Calculated properties

formula, symmetry, case, functional, remark, result, experiment
CsCdClBr₂, "P2₁/m, monoclinic", -, r2SCAN+D3(BJ)-ATM, without LO-TO splitting, ω_max(Γ) 256 cm⁻¹, -
CsRb2KF4, Imm2, -, r2SCAN+D3(BJ), -, lowest optical phonon frequency at Γ (imaginary shown as negative) -62.15 cm⁻¹; mean electronic dielectric constant ε_∞ 2.093; n_∞ (orientational average) 1.447, -
RbYIn₂I₆, "R3, rhombohedral", -, HSE06 hybrid DFT, -, calculated smallest direct gap 2.901 eV, -
barium orthosilicate, "Fddd, orthorhombic", -, DFT (PBEsol), -, static dielectric constant κ 10.9, -
WCu₃, "Pmm2, orthorhombic", lattice fixed to that of WAl₃, r2SCAN meta-GGA, -, mean nearest-neighbour (NN) spacing 2.736 Å; average distance from the Cu site to its 12 nearest neighbors 2.781 Å, -
GaAl₂N₃, "Cmc2₁, orthorhombic", -, r2SCAN meta-GGA, -, calculated VBM–CBM gap 4.00 eV, "GaAl2N3 (alloy, P63mc): band gap = 4.87 eV (film, optical transmittance and reflectance)"
Ba₂SrPbS₄, "P2/m, monoclinic", -, vdW-DF-cx, -, formation enthalpy -2.03 eV atom⁻¹, -
Cu₂InGaW₄O₁₆, "C2, monoclinic", -, r2SCAN meta-GGA, doubtful, electron effective mass 1.90 mₑ, -
bismuth telluride, "P2₁/m, monoclinic", -, HSE06 hybrid DFT, -, atomic volume 37.7 Å3/atom, Bi2Te3 (R-3m): volume = 33.87 Å³/atom (diffraction)
K2FeGeTe4, I-42m, +1% uniaxial strain along [001], SevenNet-l3i5+D3(BJ) (machine-learned potential), -, strain energy 0.329 meV/atom; stress along the uniaxial loading direction (positive for tension) 0.346 GPa, -
SnTeHBr, "R3m, rhombohedral", -, rVV10, -, atomic volume 24.4 Å3/atom, -
Cu₂InGaSe₄, "I4̄, tetragonal", "[110] axis strained by +2%, remaining dimensions unchanged", r2SCAN meta-GGA, without LO-TO splitting, ω_max(Γ) 227 cm⁻¹, -
ZrZnAg, "P4/nmm, tetragonal", -, DFT-LDA, -, calculated VBM–CBM gap 0.00 eV, -
RhCo₇, "Fm3̄m, cubic", -, DFT (PBEsol), -, lowest optical phonon frequency at Γ (imaginary shown as negative) 101.9 cm⁻¹, -
Nb2IrPt5, I4/mmm, -3% uniaxial strain along [100], PET-OMat-S (machine-learned potential), -, strain energy 13.69 meV/atom; stress along the uniaxial loading direction (positive for tension) -10.01 GPa, -
AgBa₂Br₅, "C2/c, monoclinic", -, optB88-vdW, doubtful: it includes the strain energy of another functional's geometry, formation enthalpy -2.11 eV atom⁻¹, -
B₃As₂Sb, "P3m1, trigonal", -, HSE06 hybrid DFT, -, calculated smallest direct gap 2.298 eV, -
BaNaMg₂In₂, "P3̄m1, trigonal", -, HSE06 hybrid DFT, -, elastic stiffness coefficient c33 42.64 GPa; elastic stiffness coefficient c44 12.18 GPa; Poisson's ratio ν_H in the Hill approximation 0.254; isotropic aggregate V_P 3.519 km/s; transverse sound velocity v_t of the polycrystalline aggregate 2.021 km/s; Debye temperature (elastic) 213.2 K, -
Ta2NbSb, Ama2, -, DFT-LDA, -, N(E) within ~0.2 eV of E_F 0.471 states/eV per atom, -
Heusler MnCo₂Sn, -, "[110] axis strained by +3%, remaining dimensions unchanged", DFT-LDA, -, net magnetization 1.25 μ_B/atom, "unstrained MnCo2Sn (L2_1 Heusler, Fm-3m): saturation moment per atom = 1.25 μB (magnetic measurements)"
Ba₃Ca₃Bi₂SbH₃, "R32, rhombohedral", -, DFT-LDA, -, atomic volume 27.1 Å3/atom, -
Cu2IrAg, Pmmm, on the lattice of Ru2IrAg, HSE06 hybrid DFT, -, N(E) within ~0.2 eV of E_F 0.541 states/eV per atom; Fermi-surface average of v_F 5.349 10⁵ m/s, -
KNaMgZnP₂, "Pmm2, orthorhombic", -, DFT (PBEsol), doubtful, static dielectric constant κ 15.5, -
Sc₂Ga₃N₅, "Imm2, orthorhombic", -, r2SCAN meta-GGA, -, theoretical density 4.887 g/cm3; mean nearest-neighbour (NN) spacing 1.980 Å; lattice parameter a 3.282 Å; unit cell dimension b 16.70 Å; c 4.576 Å; average distance from the Ga site to its 4 nearest neighbors 1.969 Å, -